Simulation summary

formula & symmetry & system & lab value & method & result \\
\hline
O$_{3}$ZnZr & I4/mcm & - & - & TPSSh & calculated band gap 1.56 eV \\
GeInMn & P4/nmm & - & - & PET-OMat-S (machine-learned potential) & lowest optical phonon at the zone centre (negative if imaginary) 72.14 cm⁻¹ \\
BiCsSr & P4/nmm & pressurized to 1 GPa & - & r²SCAN & onset of strong absorption (10 per μm) 2.129 eV; reflectance at 589 nm 29.99 %; refractive index at 589 nm 3.357; extinction coefficient at 589 nm 0.443; refractive index at 193 nm 0.991; extinction coefficient at 193 nm 1.090 \\
Y3As2Bi & P-3m1 & P3m1 order with 33% unlike pairs & - & r²SCAN & formation energy -1.59 eV/atom \\
AuInNi$_{4}$ & P$\bar{6}$m2 & - & - & SevenNet-l3i5 (machine-learned potential) & volume 13.6 Å³/atom \\
Co$_{3}$Nb$_{2}$NiSi$_{4}$ & P$\bar{4}$m2 & - & - & PET-OMat-S (machine-learned potential) & shear modulus (Hill average) 91.12 GPa; Young's modulus (Hill average) 236.5 GPa; elastic constant C11 295.9 GPa; elastic constant C12 139.8 GPa; elastic constant C13 142.3 GPa; elastic constant C33 313.7 GPa \\
Hf$_{2}$VW$_{3}$ & P4/mmm & - & - & r²SCAN & volume 17.1 Å³/atom \\
AlIrZr & P$\bar{6}$2m & keeping the ZrIrSn lattice & - & r²SCAN & calculated band gap 0.00 eV \\
AgIn$_{3}$P$_{2}$Te$_{2}$ & P$\bar{4}$m2 & - & - & r²SCAN & elastic constant C33 72.70 GPa; elastic constant C44 24.71 GPa; Poisson's ratio (Hill average) 0.325; longitudinal speed of sound in a polycrystal 3.872 km/s; transverse speed of sound in a polycrystal 1.970 km/s; elastic Debye temperature 212.5 K \\
MnNi$_{3}$Pt$_{2}$ & Pmmm & - & - & GGA-PBEsol & lattice constant a 2.661 Å; lattice constant b 3.532 Å; lattice constant c 7.875 Å; density 13.94 g/cm³; mean distance to the nearest neighbour 2.530 Å; shortest distance from Ni to its first shell of neighbours 2.459 Å \\
α-GeSe & - & ε_[010] = -1.5%, uniaxial & unstrained GeSe (orthorhombic layered, Pnma): smallest direct gap = 1.21 eV (300 K, photoreflectance) & HSE & calculated smallest direct gap 1.298 eV \\
Ba2HfNbO6 & Fm-3m, no. 225 & under biaxial strain of +3% in the (111) plane, other dimensions fixed & - & HSE & calculated band gap 0.00 eV \\